Calculated properties

hafnium zirconate (space group Pmmn) by PBEsol → unit-cell parameter a 3.569 Å, lattice parameter b 3.569 Å, c-axis lattice parameter 10.31 Å, volumetric mass density 8.440 g/cc, average nearest-neighbour interatomic distance 2.067 Å, separation of the closest pair of atoms 2.061 Å
C49-titanium disilicide, (100) surface plane, slab thickness = 7.0 Å by PBEsol → γ_surf 2.23 J m-2
LiMgPdSn-type VFeCoSi, neutral antisite cobalt on the vanadium sublattice, simulation box of 32 atoms by PBE → average outward displacement of the defect's nearest neighbors 0.016 Å, greatest distance moved by any host atom 0.020 Å
Ti2PtNiSi2 (space group P21/m), (010) surface plane, slab thickness = 7.4 Å by WC → computed VBM–CBM gap 0.00 eV
MnP-type platinum monosilicide by PBEsol → average volume per atom 14.9 A^3/atom; vs experiment: volume 14.95 Å³/atom (diffraction)
TaWMo, (010) film, about 14 Å thick (on the ordered crystal's own axes) by PW91 → E_vac − EF 4.61 eV
Sc2AlGaO6 (space group R3) by PBEsol → E_mix (ref. ScAlO3 and ScGaO3, both R32) -2.568 meV atom⁻¹
aluminium bromide (space group C2/m), ultrathin sheet, 2L by HSE06@PBE → valence band maximum below the vacuum level 7.78 eV
NbWO4 (space group P-421m), (100) surface plane, slab thickness = 7.4 Å by PBEsol → γ_surf 1.36 J m-2
HfTiCl8 (space group P2) by r2SCAN+rVV10 → bulk modulus K 15 GPa
α-trilithium nitride by HSE06 → computed largest gap near EF 2.045 eV, computed highest occupied to lowest unoccupied eigenvalue gap 2.045 eV; vs experiment: band gap 2.2 eV (300 K)
Li2TaNbS6 (space group R3) by optB88-vdW → average volume per atom 19.4 A^3/atom
wurtzite SiGe by PBEsol → bulk modulus K 81 GPa
V2WC3 (space group P-62c), (10-10) surface plane, slab thickness = 12.8 Å by r²SCAN → E_vac − EF 4.18 eV
Zn2STe (space group R3m), (11-20) surface plane, slab thickness = 8.2 Å by PBE → E_vac − E_CBM 3.70 eV
GeSb2S4 (space group R3m), neutral vacant antimony site (site 2 of 2), supercell size: 28 atoms, reference: pure elements by r2SCAN+rVV10 → formation energy 0.49 eV
SnSiO4 (space group P21) by HSE06@PBE → computed largest gap near EF 4.964 eV, computed highest occupied to lowest unoccupied eigenvalue gap 4.964 eV
D022 tantalum trialuminide, (100) surface plane, slab thickness = 3.9 Å by PBE → computed VBM–CBM gap 0.00 eV; vs experiment: bulk TaAl3 (I4/mmm): band gap 0 eV (metallic, no gap)
2H-tungsten disulphide, ultrathin sheet, 1-layer slab by BLYP → E_vac − E_CBM 3.57 eV; vs experiment: WS2 (R3m): electron affinity 3.62 eV (film, 1 layer, inverse photoemission with UPS)
potassium hexafluororhodate(IV) (space group P-3m1) by SevenNet-l3i5 (machine-learned potential) → average volume per atom 15.8 A^3/atom
CaMn2Ge2 (space group I4/mmm), (100) surface plane, slab thickness = 3.9 Å by PBEsol → average nearest-neighbour interatomic distance 2.517 Å, film thickness measured between the outermost atomic centers 2.454 Å, separation of the closest pair of atoms 2.388 Å
NaNO2 (space group Imm2), (110) surface, 12.1 Å film by revTPSS (remark: doubtful: it includes the strain energy of another functional's geometry) → γ_surf 0.08 J m-2
PtNiGe2 (space group P4mm) by PBEsol (remark: doubtful: the average over energy may be far from the value at the Fermi level itself, and can even change the other way) → electronic DOS in a window of about ±0.4 eV centered on the Fermi energy 0.268 states/eV per atom
Ti5C2N3 (space group R-3m) by PBEsol → unit-cell parameter a 2.997 Å, c-axis lattice parameter 36.74 Å
wurtzite SnC (space group P63mc), neutral O interstitial, 36-atom cell, Sn-rich by PBEsol → formation energy 0.07 eV
Ge4Se3S, ultrathin sheet by LDA → valence band maximum below the vacuum level 4.45 eV
InGaS3 (space group R32), neutral interstitial sulfur, supercell size: 30 atoms, reference: pure elements by optB88-vdW (remark: doubtful: it includes the strain energy of another functional's geometry) → formation energy 1.25 eV
manganese disulphide (space group Pa-3), (001) surface plane, slab thickness = 10.9 Å by r²SCAN → magnetic moment per atom 0.67 Bohr magnetons per atom
In3GaAlP5 (space group R3m), (11-20) surface plane, slab thickness = 8.1 Å by PBEsol → computed smallest direct gap 1.593 eV
SnReS4 (space group P-6m2), iodine-on-sulfur substitution (next to 3 Re), 1-in-16 replacement by PBE+D3(BJ) → electronic DOS in a window of about ±0.4 eV centered on the Fermi energy 0.454 states/eV per atom
Zr3CN2 (space group I4/mmm), boron-on-nitrogen substitution, 1-in-10 replacement by WC → electronic DOS in a window of about ±0.4 eV centered on the Fermi energy 0.253 states/eV per atom
KNaTaNbO6 (space group Pmmm) by r²SCAN (remark: doubtful) → directional harmonic mean hole mass ⟨1/mh*⟩⁻¹ 1.516 mₑ